LDA run on In2GaAlO6 (space group Cm, No. 8), uniaxial strain ∥ [010]: +1.5% finished: calculated smallest direct gap = 2.000 eV
PBE+D3(BJ) run on W2SeTe3 (space group P-3m1, No. 164), 1 GPa finished: calculated smallest direct gap = 0.725 eV
HSE06@PBE run on CaSrO4 (space group I422), -1.5% uniaxial strain along [001] finished: calculated smallest direct gap = 5.342 eV
GLLB-SC run on Na2Li2OSe (space group R3m), at 3 GPa finished: calculated smallest direct gap = 4.306 eV
WC run on MgLaYO4 (space group I4mm) finished: calculated smallest direct gap = 2.805 eV
HSE06@PBE run on InB5N6 (space group P-62m) finished: calculated smallest direct gap = 4.663 eV
PBE+D3(BJ) run on corundum-type Ga2O3, uniaxial strain ∥ [11-20]: +2.4%, transverse dimensions constant finished: calculated smallest direct gap = 2.664 eV [measured: unstrained Ga2O3 (α (corundum), R-3c): smallest direct gap = 5.3 eV]
GGA-PBE run on Sr3Ti2SnO9 (space group P4/mmm, No. 123), uniaxial strain ∥ [100]: +1.2% finished: calculated smallest direct gap = 2.210 eV
GGA-PBE run on Rb2TiF6 (space group P-3m1, No. 164) finished: calculated smallest direct gap = 4.978 eV
GGA-PBE run on LaGaO3 (space group Imma, No. 74), +1.5% isotropic strain within the (010) plane finished: calculated smallest direct gap = 3.581 eV [measured: unstrained LaGaO3 (Pnma): band gap = 4.4 eV]
GGA-PBE run on CdTe, uniaxial strain ∥ [001]: +1.6%, transverse dimensions constant finished: calculated smallest direct gap = 0.551 eV [measured: unstrained CdTe (sphalerite, F-43m): band gap = 1.5 eV (at Γ)]
LDA run on SrCaBr4 (space group P4/nmm) finished: calculated smallest direct gap = 3.268 eV